First-principles data

AgCuSr2Zn (Cm) by BEEF-vdW → cell volume per atom 27 Å³ per atom
Hf2MnIr (P4/mmm) by DFT-PBEsol → cell volume per atom 16 Å³ per atom
I4ORbV (C2/m) by r2SCAN+D3(BJ) → cell volume per atom 33 Å³ per atom
Nb6STe (Pm-3) by PET-OMAD-S (machine-learned potential) → cell volume per atom 17 Å³ per atom
N2NbY (Pnma) by DFT-PBEsol → cell volume per atom 12 Å³ per atom
Rb2GeCl3Br (Fmm2) by PET-OMAD-S (machine-learned potential) → cell volume per atom 32 Å³ per atom
Zr8C3N2 (C2/m) by DFT-PBEsol → cell volume per atom 15 Å³ per atom
Ga2Al5N7 (C2/m) by DFT-r2SCAN → cell volume per atom 9 Å³ per atom
dicobalt carbide (Pnnm) by PET-OMat-S (machine-learned potential) → cell volume per atom 9 Å³ per atom [observed: volume 9.38 Å³/atom (diffraction)]
CrN3TaTi2 (C2/m) by DFT-PBEsol → cell volume per atom 10 Å³ per atom
MoSi4Ti3 (Cmc21) by MACE-MPA-0 (machine-learned potential) → cell volume per atom 14 Å³ per atom
ζ-N3Ti4 by MACE-MPA-0 (machine-learned potential) → cell volume per atom 11 Å³ per atom